Computed values

Ag3GaIn2Te6 (C2, #5); r2SCAN-L; average volume per atom 33.3 Å³ per atom
Al2In5Sb7 (I-4m2, #119); PET-OMat-S (machine-learned potential) (remark: without LO-TO splitting); highest optical phonon frequency at Γ 295 cm^-1
MoTa4 (R-3m, #166), uniaxially strained by +1.5% along [11-20]; SevenNet-l3i5 (machine-learned potential); strain energy 0.906 meV atom⁻¹; uniaxial tensile stress (negative in compression) 1.079 GPa
InLiMgO3 (Imm2, #44); PBEsol; B0 133 GPa
Br4CsIn2Tl (P2/m, #10); AM05 (remark: doubtful); electron band mass 0.40 m₀
KCuO (I4/mmm); HSE06; average volume per atom 20.1 Å³ per atom [lab value: volume 19.82 Å³/atom (diffraction)]
Al2CaLaSi2 (P-3m1, #164); WC; average volume per atom 22.1 Å³ per atom
BaCd3Zn (I4mm, #107); vdW-DF2; average DOS within approximately ±0.2 eV of the Fermi level 0.654 states/eV per atom
AgIn2Zr (P4/mmm, #123); r2SCAN; average DOS within approximately ±0.2 eV of the Fermi level 0.359 states/eV per atom; average Fermi velocity 6.172 10⁵ m/s; polarization-averaged intraband plasma energy 4.560 eV; basal-plane Drude plasma energy ħω_p 4.321 eV; Drude plasma frequency for light polarized along c 5.002 eV; direction-averaged ρλ 17.33 10⁻¹⁶ Ω m²
BaCd2Pb3S6 (C2/m, #12); MS0 (remark: doubtful: it includes the strain energy of another functional's geometry); formation energy per atom -0.78 eV atom⁻¹
NZr2 (I41/amd, #141); PBEsol; basal-plane resistivity due to electron-phonon scattering at room temperature 36.28 μΩ-cm; c-axis ρe-ph at room temperature 34.59 μΩ-cm; electron-phonon coupling parameter 0.332; electronic mean free path ℓ at room temperature 6.539 nm
HfTi2Si6 (C222); r2SCAN; electron-phonon coupling parameter 0.372; electronic mean free path ℓ at room temperature 8.765 nm